Calculated properties

Formula & Space group & System & Functional & Remark & Highest spin moment of any atom [μB] & expt. \\
\hline
CrMoAg$_{6}$S$_{8}$ & Amm2, orthorhombic & - & OFR2 & - & 1.810 & - \\
SrNi$_{2}$ZnF$_{8}$ (010) surface & Cmmm, orthorhombic & 10.5 Å film & DFT (PBEsol) & - & 1.675 & - \\
Gd3SbO3 & C2/m & Ba substituting for Gd (site 2 of 3), 8.33% Ba & HSE03 & not the ground state & 6.929 & - \\
NbMoHf$_{2}$O$_{8}$ & C222, orthorhombic & - & HSE06 hybrid DFT & - & 2.547 & - \\
NbGa$_{11}$Se$_{18}$ & P1, triclinic & - & SCAN+rVV10 & - & 1.333 & - \\
RbCrSe$_{2}$ (11-20) surface & R-3m, rhombohedral & 3.8 Å film & r2SCAN meta-GGA & - & 3.101 & - \\
AgCo$_{2}$NiF$_{8}$ & Cmmm, orthorhombic & - & LDA+U & not the ground state & 2.900 & - \\
In15NiSe16 & P3m1 & - & optPBE-vdW & - & 0.680 & - \\
MgMn$_{2}$Cl$_{6}$ & C2/m, monoclinic & - & r2SCAN meta-GGA & not the ground state & 4.567 & - \\
FeCoNi & - & (001)-cut slab, about 11 Å thick (on the ordered crystal's own axes), with Cu for the outermost Fe & HISS & - & 3.256 & - \\
K$_{2}$MnHgCl$_{6}$ & P-1, triclinic & - & DFT (PBEsol) & not the ground state & 4.331 & - \\
NaFeF3 & Pnma & - & r2SCAN meta-GGA & - & 3.553 & ordered moment 4.246 μB (for Fe, 2 K, neutron powder diffraction) \\
Mn$_{3}$Ir (111) surface & Pm-3m, cubic & 4.1 Å film & PBEsol+SOC & doubtful: the cells may be in different spin or electronic states, so their differences needn't come from the stated change & 0.000 & - \\
Fe$_{6}$Co$_{2}$PdNi$_{3}$ & P2/m, monoclinic & - & DFT (PBEsol) & - & 2.644 & - \\
Gd$_{6}$MoO$_{12}$ & R-3, rhombohedral & - & WC & - & 6.869 & - \\
Ba$_{2}$PrSbO$_{6}$ (10-10) surface & R-3, rhombohedral & 3.5 Å film & DFT (PBEsol) & doubtful: the result may have an error that comes from the set-up or the analysis & 1.309 & - \\